Experiment gives GeO2 (P42/mnm) a volume of 9.23 Å³/atom (diffraction).
Q: What does PET-OMAD-S (machine-learned potential) give for GeO2 [I-4m2]?
A: The V/N is 17.2 Å^3/atom.

Task: estimate the PET-MAD-S 1.6 (machine-learned potential) result for Al3Zn2Sn [P4/mmm].
Answer: V/N 17.5 Å^3/atom

Q: What does HSE06 give for Fe2Co3Ge [P-3m1] (-3% [0001] uniaxial strain)?
A: The V/N is 11.5 Å^3/atom.

Task: estimate the r2SCAN+rVV10 result for ordered Mg0.5Hg0.5S0.75Se0.25 [R3m].
Answer: V/N 24.8 Å^3/atom

Task: estimate the r²SCAN result for MoPt8 [I4/mmm].
Answer: V/N 15.3 Å^3/atom

Task: estimate the SCAN result for MgSc2Ti [P4/mmm].
Answer: V/N 21.9 Å^3/atom

Q: What does PET-OMAD-S (machine-learned potential) give for ScZrV2Bi2 [I4mm]?
A: The V/N is 20.2 Å^3/atom.

Q: What does MACE-MPA-0 (machine-learned potential) give for AlO [Immm]?
A: The V/N is 12.5 Å^3/atom.

Q: What does PBEsol give for Ca2PdAu [Fm-3m] (-1% biaxial strain in the (110) plane)?
A: The V/N is 21.6 Å^3/atom.

Q: What does PET-OMAD-S+D3(BJ) (machine-learned potential) give for ordered Hg0.5Cd0.5Se0.75Te0.25 [Pm] (biaxially strained by +1.5% in the (100) plane)?
A: The V/N is 29.4 Å^3/atom.

In experiments on AlAs (F-43m), the volume is 22.67 Å³/atom (diffraction).
Task: estimate the GFN1-xTB (tight binding) result for B1 AlAs.
Answer: V/N 16.6 Å^3/atom

Q: What does CHGNet 0.3.0 (machine-learned potential) give for Au2CrO2 [P-3m1] (-0.5% biaxial strain in the (0001) plane)?
A: The V/N is 13.7 Å^3/atom.

Task: estimate the MACE-MPA-0 (machine-learned potential) result for HfMn3P2 [I4mm].
Answer: V/N 13.5 Å^3/atom

Q: What does SCAN give for ordered Sn0.25Ge0.125Si0.625 [Cmm2]?
A: The V/N is 23.5 Å^3/atom.

Q: What does HSE06 give for TaP [I41md] (-0.8% biaxial strain in the (001) plane)?
A: The V/N is 15.4 Å^3/atom.

Q: What does r²SCAN give for ordered Hg0.4Zn0.6S0.2Te0.8 [R3m]?
A: The V/N is 29.3 Å^3/atom.

Task: estimate the PBEsol result for CsRbSrSe2O8 [R3m].
Answer: V/N 16.9 Å^3/atom

Task: estimate the r2SCAN+D3(BJ) result for HfSnS4 [C2/m].
Answer: V/N 23.1 Å^3/atom

Q: What does SevenNet-0 (machine-learned potential) give for InSnF5 [Immm]?
A: The V/N is 20.9 Å^3/atom.

Experimentally, NbIr (P4/mmm) has a volume of 15.68 Å³/atom (diffraction).
Q: What does LDA give for NbIr [P2/m]?
A: The V/N is 15.4 Å^3/atom.

Q: What does LDA give for BaZn [Pm-3m]?
A: The V/N is 27.4 Å^3/atom.

In experiments on CeCuOS (P4/nmm), the volume is 16.06 Å³/atom (diffraction).
Q: What does PBEsol give for CeCuOS [P4/nmm]?
A: The V/N is 15.3 Å^3/atom.

Task: estimate the PET-OMat-S (machine-learned potential) result for RhNiCu2 [Fm-3m].
Answer: V/N 12.3 Å^3/atom

Task: estimate the r2SCAN+rVV10 result for BaCo2GeP [I4mm].
Answer: V/N 18.3 Å^3/atom